Sn₂Si₇C [R3m], -1.5% isotropic strain within the (0001) plane by GFN1-xTB (tight binding) -> V/N 20.8 A^3/atom
Nb₃Co₂Cu [P3̄m1], [112̄0] axis strained uniaxially by +1% by r²SCAN -> V/N 14.3 A^3/atom
c-Zr₃N₄ [I4̄3d] by PET-OMat-S (machine-learned potential) -> V/N 11.2 A^3/atom; vs measured: volume 10.94 Å³/atom (diffraction)
WMoSn [I4/mmm], at a pressure of 3 GPa by r²SCAN -> V/N 18.4 A^3/atom
ordered Ga₀.₈Al₀.₂P₀.₄As₀.₆ [R3m], -1.5% isotropic strain within the (0001) plane by PBEsol -> V/N 21.2 A^3/atom
ordered Hg₀.₂₅Zn₀.₇₅S₀.₂₅Te₀.₇₅ [P3m1] by r2SCAN+rVV10 -> V/N 27.4 A^3/atom
Mo₅Pt₃ [Cmmm] by BEEF-vdW -> V/N 15.6 A^3/atom
Ca2Mg3Zn [R-3m] by PBEsol -> V/N 25.3 A^3/atom
ordered Al₂Te₀.₅S₂.₅ [P1] by PBEsol -> V/N 22.7 A^3/atom
KBe₂BO₃F₂ [R32] by PBEsol -> V/N 11.9 A^3/atom; vs measured: volume 11.78 Å³/atom (diffraction)
Nb₃Mn₂Ag [P4/mmm] by HSE06 -> V/N 15.4 A^3/atom
Ti₂MoAl [Fm3̄m] by PBEsol -> V/N 15.5 A^3/atom
MgAg₂Al₂ [C2/m], +2.4% isotropic strain within the (001) plane by LDA -> V/N 16.8 A^3/atom
Mg₆La₄AgAu [Fmm2] by SevenNet-l3i5 (machine-learned potential) (remark: doubtful: it relaxed to a cell whose proportions differ from the given one's by over 8%) -> V/N 27.7 A^3/atom
Y₃AsTe₂ [P3̄m1], +0.75% isotropic strain within the (0001) plane by r²SCAN -> V/N 27.9 A^3/atom
TaTiCo [Ima2] by PET-OMAD-S (machine-learned potential) -> V/N 14.6 A^3/atom
Rb₂PbSb₂ [Ibam] by PET-OMat-S (machine-learned potential) -> V/N 46.6 A^3/atom
CaCu₂SiS₂Se₂ [Fmm2] by PET-OMAD-S (machine-learned potential) -> V/N 20.5 A^3/atom
FrRb₂I₂Br [Cm] by PBEsol -> V/N 48.7 A^3/atom
CaPb₃Se₄ [Cmmm] by HSE06 -> V/N 28.7 A^3/atom
CaY₃Pt₄Mg₂ [C2] by PBEsol -> V/N 21.1 A^3/atom
Cd₂OS [Cm] by r²SCAN -> V/N 20.1 A^3/atom
Zr2Cu2GeSiAs2 [P-4m2] by PBEsol -> V/N 15.9 A^3/atom
YSn [P21/m] by PBEsol -> V/N 26.6 A^3/atom
Sn4PbSe5 [I4/m], at 4 GPa by HSE06 -> V/N 25.8 A^3/atom
ScSb₃STe₅ [Pm] by r2SCAN+D3(BJ) -> V/N 31.1 A^3/atom
ordered Ag₂AuTa₀.₅Nb₀.₅S₄ [P4̄m2] by r²SCAN -> V/N 27.3 A^3/atom
Ga₃B₂As₅ [I4̄m2] by r2SCAN+rVV10 -> V/N 18.7 A^3/atom
Mg₂HfO₄ [Imma] by r²SCAN -> V/N 11.7 A^3/atom
MgGa₂GeN₄ [Pmm2] by PBEsol -> V/N 11.6 A^3/atom
ordered TiW₀.₅Mo₀.₅SSe₃ [Pmm2], -2% isotropic strain within the (010) plane by r2SCAN+D3(BJ) -> V/N 19.9 A^3/atom
AsSeI [P2₁/m] by HSE06+D3(BJ) -> V/N 28.3 A^3/atom; vs measured: AsSeI (P21/c): volume 30.09 Å³/atom (diffraction)